Computed values

Task: estimate the DFT-r2SCAN result for AgScSi (#189).
Answer: mass per unit volume 5.68 g/cm3, energy relative to competing phases 14 meV/atom, cohesion energy 4.42 eV/atom and density of states at the Fermi level 0.18 per eV per atom

Task: estimate the r2SCAN+D4 result for CdI2-type Te2Zr.
Answer: volume 31.5 Å³ per atom

Task: estimate the DFT-r2SCAN result for O6ReTi2 (#136) (remark: the magnetic order is undecided).
Answer: site magnetic moment (max.) 0.53 μB, magnetization 0.00 T, magnitude of the spin polarisation P at the Fermi energy 0.0 % and energetic preference for ferromagnetism over the lowest-lying alternative ordering -4 meV per magnetic atom

Task: estimate the DFT-r2SCAN result for AlV2(110) surface (#139).
Answer: surface energy γ 2.10 J/m²

Task: estimate the HSEsol result for LuAlN2 (R-3m).
Answer: computed electronic band gap 1.61 eV

Task: estimate the a learned potential, on a structure that the potential relaxed and DFT didn't result for LiO4Os (#2).
Answer: V_MLIP (MLIP-relaxed geometry, not DFT-relaxed) 10.44 Å³ per atom, MLIP formation energy (MLIP-relaxed structure, no DFT relaxation) -1.219 eV/atom and ML-potential decomposition energy (negative if stable, structure relaxed by the potential and not by DFT) 52 meV/atom

Q: What does DFT-r2SCAN give for C2CaCdO6 (#148)?
A: The enthalpy of formation is -1.97 eV/atom.

Task: estimate the DFT-HSE06 result for AgBe2AlTe4 (I-4).
Answer: computed Eg^dir 2.35 eV, mass per unit volume 5.26 g/cm3 and energy relative to competing phases 38 meV/atom

Q: What does DFT-PBE give for Cl3RbTi (#187)?
A: The volume is 27.0 Å³ per atom.

Task: estimate the DFT-r2SCAN result for Al5IrOs2Re2 (#99).
Answer: net spin moment 0.00 μ_B/atom

Q: What does DFT-r2SCAN give for ordered Sr0.5Ca0.5Al (#38)?
A: The enthalpy of formation is -0.22 eV/atom.

Task: estimate the PBE0 result for γ-ClCu.
Answer: Eg (PBE0) 3.15 eV
Experimentally, it has a band gap of 3.4 eV (direct).

Q: What does PBE0 give for BeCO3 (#9)?
A: The computed electronic band gap is 8.53 eV.

Q: What does DFT-r2SCAN give for LaYSi2 (I41md)?
A: The mass per unit volume is 4.90 g/cm3, the energy relative to competing phases is 94 meV/atom, the cohesion energy is 5.11 eV/atom and the density of states at the Fermi level is 0.80 per eV per atom.

Q: What does r2SCAN+rVV10 give for K2BaMo2O8 (R-3m)?
A: The volume is 16.7 Å³ per atom.

Task: estimate the DFT-r2SCAN result for Mn2CoH7 (C2).
Answer: spin polarisation of the current along its most favourable direction 0.0 %, maximum altermagnetic spin splitting 0.00 eV, mean altermagnetic band splitting 0.000 eV and altermagnetic (AM) stabilisation energy ΔE = min(E_non-AM) − min(EAM) -1.1 meV per magnetic atom

Q: What does DFT-PBE give for NiSc2Si (#38)?
A: The net spin moment is 0.00 μ_B/atom.

Task: estimate the DFT-HSE06 result for CaF3Rb (#221).
Answer: computed Eg^dir 8.71 eV, mass per unit volume 3.37 g/cm3 and energy relative to competing phases -18 meV/atom
Experiment gives CaF3Rb (Pm-3m) a band gap of 10.8 eV (perovskite, impurity luminescence excitation spectrum) and a density of 3.429 g/cm³ (cubic perovskite, 298 K, X-ray density).

Q: What does HSEsol give for AgI3Rb2 (#62)?
A: The volume is 40.9 Å³ per atom.
Experiment gives it a volume of 41.90 Å³/atom (diffraction).

Q: What does DFT-r2SCAN give for O4SZn (#82)?
A: The net spin moment is 0.00 μ_B/atom.

Q: What does DFT-r2SCAN give for BF8Nb (#63)?
A: The volume is 13.9 Å³ per atom.

Task: estimate the r2SCAN+rVV10 result for PdSe4 (P-1).
Answer: computed electronic band gap 0.00 eV

Task: estimate the r2SCAN+rVV10 result for Co2CuInTe4 (#121).
Answer: site magnetic moment (max.) 2.19 μB, magnetization 0.00 T and energetic preference for ferromagnetism over the lowest-lying alternative ordering -170 meV per magnetic atom

Task: estimate the r2SCAN+rVV10 result for CrF6LiV (#102) (remark: the magnetic order is undecided).
Answer: net spin moment 0.67 μ_B/atom

Q: What does r2SCAN+rVV10 give for 2H-AlAuO2 (#194)?
A: The mass per unit volume is 9.64 g/cm3, the energy relative to competing phases is 19 meV/atom and the cohesion energy is 5.44 eV/atom.

Task: estimate the DFT-PBE result for VBO3 (C2/m).
Answer: net spin moment 0.00 μ_B/atom
Experimentally, VBO3 (R-3c) has a saturation moment per atom of 0.362 μB (single crystal, static magnetisation).

Q: What does DFT-r2SCAN give for Ca6MoTeO12 (R-3)?
A: The mass per unit volume is 3.91 g/cm3 and the cohesion energy is 5.50 eV/atom.

Task: estimate the DFT-PBE result for Fe4ScSi2 (#58).
Answer: mass per unit volume 5.99 g/cm3, energy relative to competing phases -6 meV/atom, cohesion energy 5.20 eV/atom and density of states at the Fermi level 0.71 per eV per atom

Task: estimate the DFT-r2SCAN result for RbBiF6 (Fm-3m).
Answer: enthalpy of formation -2.37 eV/atom

Task: estimate the DFT-r2SCAN result for C4CuK3 (#166).
Answer: ε∞ (r2SCAN) 2.88

Q: What does DFT-r2SCAN give for Ba2OS (#166)?
A: The proportion of oxygen p states at the valence band edge is 25 %.

Q: What does DFT-r2SCAN give for B2OsReW2 (#42)?
A: The shear modulus is 172 GPa and the Young's modulus of elasticity is 447 GPa.